Calculated properties

According to HISS, the (001) surface of MnTiF6 (space group Fm-3m) (11.9 Å film) has a maximum site-projected spin moment of 4.499 μB.
According to DFT (r2SCAN), Gd2Ge2O7 (space group C2/m) has a maximum site-projected spin moment of 6.751 μB.
According to HISS, the (001) face of Pd5Fe2 (space group C2/c) (film thickness 3.5 Å) (remark: doubtful: the result may have an error that comes from the set-up or the analysis) has a maximum site-projected spin moment of 3.583 μB.
According to PBEsol+SOC, GdDyV2O8 (space group I-4m2) has a maximum site-projected spin moment of 6.741 μB and a largest absolute orbital contribution to an atom's magnetic moment of 2.544 μB.
According to hybrid DFT (HSE06), the (11-20) surface of LiMnIrO6 (space group P312) (10.0 Å film) has a maximum site-projected spin moment of 2.699 μB.
According to DFT-PBEsol, GdS2 (space group P21/c) has a maximum site-projected spin moment of 6.924 μB.
According to DFT (r2SCAN), neutral interstitial manganese in MnBaS2O8 (space group R-3) (cell size N_atoms = 36) has a maximum site-projected spin moment of 4.444 μB.
At the DFT-PBEsol level, rhodium at the beryllium position in beta-BeO (site fraction 1/16) (remark: doubtful: two programs disagree under PBEsol) shows a maximum site-projected spin moment of 2.026 μB.
At the LDA+U level, monoclinic Gd2O3 (space group C2/m) shows a maximum site-projected spin moment of 6.861 μB.
At the PBEsol+U level, the (11-20) face of CrMgRbF6 (space group P312) (film thickness 5.2 Å) shows a maximum site-projected spin moment of 2.808 μB.
At the DFT (r2SCAN) level, MoMnF5 (space group C2/c) shows a maximum site-projected spin moment of 4.590 μB.
At the LMBJ level, Ca2CoSi2O7 (space group P-421m) shows a maximum site-projected spin moment of 2.788 μB. Measurements on Ca2CoSi2O7 (P-421m) find an ordered moment of 3.1 μB (melilite (averaged tetragonal structure), single crystal, for Co, 2 K, single-crystal neutron diffraction).
According to sX-LDA, the (001) face of NiK2F4 (space group I4/mmm) (film thickness 6.5 Å) (remark: not the ground state) has a maximum site-projected spin moment of 1.856 μB.
At the r2SCAN+D3(BJ) level, the (11-20) surface of Ta3VN4 (space group P-6m2) (5.8 Å film) shows a maximum site-projected spin moment of 1.113 μB.
At the DFT (r2SCAN) level, TiNaCs2F6 (space group Fm-3m) shows a maximum site-projected spin moment of 0.791 μB.
At the rSCAN level, MnMgRbCsF6 (space group Pmmm) shows a maximum site-projected spin moment of 4.619 μB.